Computed values

Formula; Space group; System; Method; Remark; Top optical phonon [cm-1]; lab value
Al4PAs3; R3m, rhombohedral; (0001) plane strained biaxially by +3%; DFT (PBEsol); without LO-TO splitting; 422; -
zinc blende indium(III) phosphide; -; (001) plane strained biaxially by -1.2%; GFN1-xTB (tight binding); without LO-TO splitting; 340; unstrained InP (zinc blende, F-43m): highest zone-centre phonon = 305 cm⁻¹ (single crystal, 300 K, Raman scattering)
SnSi7; P-43m, cubic; (001) plane strained biaxially by +1%; DFT (PBE); without LO-TO splitting; 464; -
B3NAsSb; P3m1, trigonal; -; PET-OMat-S (machine-learned potential); without LO-TO splitting; 943; -
Ca3PF3; Pm-3m, cubic; -; DFT (PBE); without LO-TO splitting; 390; -
Hf2SiN4; Pm, monoclinic; -; PET-OMAD-S (machine-learned potential); without LO-TO splitting; 941; -
InAlB2N4; Pm; -; DFT (PBE); without LO-TO splitting; 1144; -
AlN; F-43m; +2% biaxial strain in the (111) plane, other dimensions held; MACE-MPA-0+D3(BJ) (machine-learned potential); without LO-TO splitting; 608; AlN (F-43m): highest zone-centre phonon = 646 cm⁻¹ (film, infrared spectroscopic ellipsometry)
molybdenum(IV) telluride; -; 2D sheet; CHGNet 0.3.0 (machine-learned potential); without LO-TO splitting; 257; -
TaPb2FeO6; Fm-3m, cubic; -; DFT (PBEsol); "not the ground state; without LO-TO splitting"; 808; -
SnGeSi6; P-42m, tetragonal; under an applied pressure of 1 GPa; SevenNet-0 (machine-learned potential); without LO-TO splitting; 407; -
GaNiV2N; P4/mmm, tetragonal; -; PET-OMat-S (machine-learned potential); without LO-TO splitting; 671; -
VNbN2; Pmm2, orthorhombic; -; DFT (PBEsol); without LO-TO splitting; 632; -
Ta3SeI7; P63mc; at 2 GPa; PBE+D3(BJ); without LO-TO splitting; 279; -
indium(II) telluride; P63/mmc, hexagonal; -; r2SCAN+D3(BJ)-ATM; without LO-TO splitting; 206; -
Sm-type metallic lithium; -; uniaxial strain ∥ [0001]: +2%; MEAM (force field); without LO-TO splitting; 220; -